- stishovite (SiO2) in P42/mnm, at 2 GPa: HSE06@PBE calculated band gap 7.63 eV; vs experimental value: SiO2 (P42/mnm) at ambient pressure: optical gap = 8.75 eV (single crystal, 290 K, optical absorption threshold)
- Al2AsSb in R3m: HSE06@PBE calculated band gap 0.96 eV
- L12 TiPd3 in Pm-3m: LDA bulk modulus K 229 GPa
- TaSi3C2Ge2 in Cm: MACE-MPA-0 (machine-learned potential) minimum optical phonon frequency ω_min at the Γ point (imaginary modes negative) 74.41 1/cm
- In2PAs in P-4m2: AM05 average volume per atom 26.9 Å³ per atom
- ScSb3Se4Te2 in R3m: LDA ΔE_f -0.51 eV/atom
- V5B2Si T2 phase, -1.2% strain applied along the [100] axis: PBEsol calculated band gap 0.00 eV
- SnGe in I212121, biaxial ε_∥ = -2.4%, (001) plane: PBEsol longest Sn–neighbour distance in the first coordination sphere 2.765 Å, (001) out-of-plane strain 2.213 %